Within GGA-PBEsol, the (0001) surface of ScCd3 (space group P63/mmc) (7.2 Å film) is found to have a surface energy σ of 0.96 J m⁻².
Within HSEsol, the (001) surface plane of rock-salt magnesium telluride (d_slab = 14.9 Å) is found to have an electron affinity χ of 4.37 eV.
Within GGA-PBE, the (110) surface plane of NiAgCu2Al2 (space group P4mm, No. 99) (d_slab = 6.4 Å) is found to have an avg. NN distance rNN of 2.519 Å, a film thickness (nucleus to nucleus) of 4.530 Å and a shortest interatomic contact of 2.376 Å.
Within SevenNet-l3i5 (machine-learned potential), a neutral interstitial Cu atom in germanium (32-atom cell, chemical potentials of the pure elements) is found to have an E_f of 1.25 eV.
Within GGA-PBE, Ga substituting for Zn in CaZn2Sb2 (space group P-3m1) (1 in 12) is found to have a DOS within ~0.4 eV of EF of 0.135 states/eV per atom.
WMoS2Te2 (space group Cm, No. 8) was studied in PET-MAD-S 1.6+D3(BJ) (machine-learned potential), where its ΔEf equals -0.55 eV/atom.
Within GGA-PBEsol, HfTi2N3 (space group Immm) is found to have an atomic volume of 10.1 Å3/atom.
Si substituting for As in Ga4P2AsSb (space group R3m) (1 in 4) was studied in r²SCAN (remark: doubtful), where its substitution energy equals 1.05 eV.
The (110) surface plane of ordered Sc0.5In0.5N (space group P4/mmm, No. 123) (d_slab = 6.8 Å) was studied in r2SCAN+rVV10 (remark: doubtful: the gap is so narrow that the bands may be crossed or inverted), where its calculated Eg equals 0.14 eV.
A neutral vacant Y site (site 1 of 2) in Y2TaNbO8 (space group C2, No. 5) (24-atom simulation cell) was studied in GGA-PBEsol, where its mean radial displacement of the defect's first coordination shell (positive outward) equals 0.150 Å and its maximum change in position of a host atom equals 0.282 Å.
CoIr (space group P4/mmm, No. 123) was studied in GGA-PBEsol, where its net spin moment equals 0.54 Bohr magnetons per atom.
Within GGA-PBEsol, Ni7Si4 (space group P-6m2, No. 187) (remark: doubtful: the average over energy may be far from the value at the Fermi level itself, and can even change the other way) is found to have a DOS within ~0.4 eV of EF of 0.478 states/eV per atom.
A two-dimensional crystal of ordered Bi2Se0.5S2.5 (space group Pm, No. 6) (2-layer) was studied in PBE+D3(BJ), where its energy of cleavage equals 0.37 J m⁻².
Within PET-OMAD-S (machine-learned potential), Ba2ZnSb2 (space group Ibam, No. 72) is found to have an atomic volume of 34.6 Å3/atom. As measured, it has a volume of 35.37 Å³/atom (200 K, diffraction).
Within GGA-PBE, CdHgSTe (space group P3m1) (remark: doubtful: it includes the strain energy of another functional's geometry) is found to have a ΔEf of -0.30 eV/atom.
Ba2ZrSnO6 (space group P4/mmm, No. 123) was studied in rigid-ion Morse (force field), where its atomic volume equals 14.4 Å3/atom.